{"compound": "MgO", "space_group": "P63/m", "measured": "MgO (rocksalt, Fm-3m): highest zone-centre phonon 396 cm⁻¹ (single crystal, 300 K, infrared spectroscopic ellipsometry)", "method": "PET-OMAD-S (machine-learned potential)", "remark": "without LO-TO splitting", "highest zone-center phonon [cm-1]": 662}
{"compound": "AcKSe2", "space_group": "R-3m", "method": "DFT (r2SCAN)", "remark": "without LO-TO splitting", "highest zone-center phonon [cm-1]": 147}
{"compound": "H2AlI5", "space_group": "P1", "method": "r²SCAN+D3(BJ)", "remark": "without LO-TO splitting", "highest zone-center phonon [cm-1]": 2063}
{"compound": "Cd5Sn3Se8", "space_group": "R-3m", "system": "(0001) in-plane biaxial strain of +1.5%", "method": "DFT (r2SCAN)", "remark": "without LO-TO splitting", "highest zone-center phonon [cm-1]": 152}
{"compound": "chalcopyrite CuGaTe2", "space_group": "I-42d", "system": "+0.75% uniaxial strain along [001]", "method": "DFT (r2SCAN)", "remark": "without LO-TO splitting", "highest zone-center phonon [cm-1]": 205}
{"compound": "3R-WS2", "system": "[11-20]–[1-100] shear strain: +2.4%", "measured": "unstrained WS2 (P63/mmc): highest zone-centre phonon 438.3 cm⁻¹ (powder, 300 K, infrared reflectance)", "method": "rVV10", "remark": "without LO-TO splitting", "highest zone-center phonon [cm-1]": 412}
{"compound": "Hf4GaPC2", "space_group": "P-6m2", "method": "DFT (r2SCAN)", "remark": "without LO-TO splitting", "highest zone-center phonon [cm-1]": 548}
{"compound": "BaGe2", "space_group": "P-3m1", "method": "DFT-LDA", "remark": "without LO-TO splitting", "highest zone-center phonon [cm-1]": 216}
{"compound": "SnS2", "space_group": "R-3m", "system": "+1.5% strain applied along the [1-100] axis", "measured": "unstrained SnS2 (P-3m1): highest zone-centre phonon 339 cm⁻¹ (single crystal, room-temperature far-infrared reflectivity)", "method": "r²SCAN+D3(BJ)", "remark": "without LO-TO splitting", "highest zone-center phonon [cm-1]": 358}
{"compound": "YRu", "space_group": "P63/mmc", "method": "DFT (r2SCAN)", "remark": "without LO-TO splitting", "highest zone-center phonon [cm-1]": 316}
{"compound": "HfTaNbCu", "space_group": "F-43m", "method": "hybrid DFT (HSE06)", "remark": "without LO-TO splitting", "highest zone-center phonon [cm-1]": 206}
{"compound": "Ge3S4Se2", "space_group": "C2/m", "method": "rev-vdW-DF2", "remark": "without LO-TO splitting", "highest zone-center phonon [cm-1]": 347}
{"compound": "C15 TiCo2", "space_group": "Fd-3m", "system": "(110) biaxial strain, ε∥ = +3%, ε⊥ = 0", "method": "hybrid DFT (HSE06)", "remark": "without LO-TO splitting", "highest zone-center phonon [cm-1]": 343}
{"compound": "Rh2Cu3", "space_group": "I4/mmm", "system": "at 16 gigapascals", "method": "DFT (PBEsol)", "remark": "without LO-TO splitting", "highest zone-center phonon [cm-1]": 295}
{"compound": "AgRu7", "space_group": "P4/mmm", "method": "hybrid DFT (HSE06)", "remark": "without LO-TO splitting", "highest zone-center phonon [cm-1]": 248}
{"compound": "Cd2HgS2Te", "space_group": "Imm2", "system": "(010) in-plane biaxial strain of +3%", "method": "DFT (r2SCAN)", "remark": "without LO-TO splitting", "highest zone-center phonon [cm-1]": 257}
{"compound": "CsRbPdCl4", "space_group": "Pmmm", "method": "hybrid DFT (HSE06)", "remark": "without LO-TO splitting", "highest zone-center phonon [cm-1]": 322}
{"compound": "RhCo7", "space_group": "Fm-3m", "method": "PET-OMat-S (machine-learned potential)", "remark": "without LO-TO splitting", "highest zone-center phonon [cm-1]": 265}
{"compound": "HfZr2S5Se", "space_group": "P3m1", "method": "r²SCAN+D3(BJ)", "remark": "without LO-TO splitting", "highest zone-center phonon [cm-1]": 349}
{"compound": "RbCoF6", "space_group": "R-3m", "system": "fixed RbIrF6 cell", "method": "PET-OMat-S (machine-learned potential)", "remark": "without LO-TO splitting", "highest zone-center phonon [cm-1]": 620}
{"compound": "Mo2IrRh", "space_group": "I4/mmm", "method": "hybrid DFT (HSE06)", "remark": "without LO-TO splitting", "highest zone-center phonon [cm-1]": 224}
{"compound": "Mo2RuIr5Al4", "space_group": "I4/mmm", "system": "+1.6% strain applied along the [100] axis", "method": "DFT (r2SCAN)", "remark": "without LO-TO splitting", "highest zone-center phonon [cm-1]": 401}
{"compound": "CdPtSn", "space_group": "F-43m", "method": "PET-MAD-S 1.6 (machine-learned potential)", "remark": "without LO-TO splitting", "highest zone-center phonon [cm-1]": 136}
{"compound": "ordered In0.8Ga0.2P0.6As0.4", "space_group": "R3m", "system": "+3% axial strain along [11-20] at fixed cross-section", "method": "MACE-MPA-0 (machine-learned potential)", "remark": "without LO-TO splitting", "highest zone-center phonon [cm-1]": 321}